BaEr2ZnO5 (Pnma): theory against experiment

Static dielectric constant
- experiment: 16.3 (ceramic, at 9.9 GHz)
- calculated, PBE0: 19
- calculated, PBE+D3: 20.2
- calculated, HSEsol: 17.7
- calculated, HSE06+D3: 17.1
- calculated, r²SCANh: 17.7
- calculated, HSE: 19.3
- calculated, BLYP: 24.5
- calculated, r²SCAN0: 16.9
- calculated, r²SCAN: 18.3
- calculated, r²SCAN+D4: 18
- calculated, GGA-PBEsol: 19.8
- calculated, GGA-PBE: 22.2
- calculated, revPBE: 24.3
- calculated, DFT-LDA: 18.3

Volume
- experiment: 13.72 Å³/atom (diffraction)
- experiment: 13.70 Å³/atom (diffraction)
- experiment: 13.61 Å³/atom (diffraction)
- calculated, r²SCAN+D4: 13.36 Å³/atom
- calculated, RPBE: 14.28 Å³/atom
- calculated, r²SCAN: 13.45 Å³/atom
- calculated, HSEsol: 13.08 Å³/atom
- calculated, GGA-PBEsol: 13.23 Å³/atom
- calculated, BLYP: 14.36 Å³/atom
- calculated, PBE0: 13.47 Å³/atom
- calculated, r²SCANh: 13.38 Å³/atom
- calculated, r²SCAN0: 13.29 Å³/atom
- calculated, DFT-LDA: 12.81 Å³/atom
- calculated, GGA-PBE: 13.83 Å³/atom
- calculated, HSE: 13.48 Å³/atom
- calculated, HSE06+D3: 13.07 Å³/atom
- calculated, r²SCAN+D3: 13.32 Å³/atom